DFT results

According to GGA-PBEsol, ordered BeCu2Sn0.5Ge0.5S4 (space group C2) (remark: doubtful: it relaxed to a cell whose proportions differ from the given one's by over 8%) has an average volume per atom of 17.5 Å3/atom.
According to MACE-MPA-0 (machine-learned potential), Y2LuAlN (space group P4/mmm) has an average volume per atom of 21.3 Å3/atom.
At the GGA-PBEsol level, BaRuPF (space group P4/nmm) shows an average volume per atom of 19.2 Å3/atom.
According to HSE, ordered LaAl0.5Ga0.5O3 (space group P21/c) has an average volume per atom of 11.3 Å3/atom.
According to GGA-PBEsol, MnRuRhGe (space group F-43m) has an average volume per atom of 13.2 Å3/atom.
At the PET-MAD-S 1.6 (machine-learned potential) level, NaLiTe (space group Pnma) shows an average volume per atom of 24.4 Å3/atom. Measurements on it find a volume of 25.07 Å³/atom (diffraction).
According to HSE, K2CdGeO4 (space group I-4) has an average volume per atom of 17.0 Å3/atom.
According to MEAM (force field), Co2Cu5 (space group Immm) has an average volume per atom of 11.8 Å3/atom.
At the rev-vdW-DF2 level, SnZn3S4 (space group P-43m) shows an average volume per atom of 23.0 Å3/atom.
At the r²SCAN level, ordered Cs0.5Rb0.5Ag3Te2 (space group C2/m) shows an average volume per atom of 38.0 Å3/atom.
At the PET-OMAD-S (machine-learned potential) level, Ba2WO3F4 (space group Cc) shows an average volume per atom of 15.6 Å3/atom. Experiment gives it a volume of 15.59 Å³/atom (diffraction).
At the SevenNet-l3i5 (machine-learned potential) level, Sr4PbSe5 (space group I4/m) shows an average volume per atom of 31.1 Å3/atom.